Simulation summary

ScCaAsF2 (No. 156) by HSE06 hybrid DFT => computed Eg^dir 2.59 eV, computed energy gap including spin-orbit interaction 2.11 eV
RuC2O2F2 (Cmce) by HSE06 hybrid DFT => computed Eg^dir 3.25 eV
CdCN2 (R-3m) by HSE06 hybrid DFT => computed Eg^dir 3.68 eV, mass density 4.75 g/cm^3, formation energy with respect to competing phases 99 meV/atom
Ti2DyLaO5S2 (No. 107) by r²SCANh (remark: 4f levels left out) => computed Eg^dir 1.75 eV, computed energy gap including spin-orbit interaction 1.68 eV
WMoSe2S2 (Pmc21) by HSE06 hybrid DFT => computed Eg^dir 1.87 eV [measured: WMoSe2S2 (alloy, P63/mmc): optical gap 1.74 eV (nanostructure, UV-Vis absorbance)]
Al2Si2O7 (No. 31) by HSE06 hybrid DFT => computed Eg^dir 6.80 eV, mass density 2.21 g/cm^3, formation energy with respect to competing phases 72 meV/atom [measured: Al2Si2O7 (metakaolinite): density 2.6 g/cm³ (298 K)]
Be2ClF7 (No. 9) by HSE06 hybrid DFT => computed Eg^dir 5.98 eV
LuPrTeO6 (No. 79) by r²SCAN0 (remark: 4f levels left out) => computed Eg^dir 6.44 eV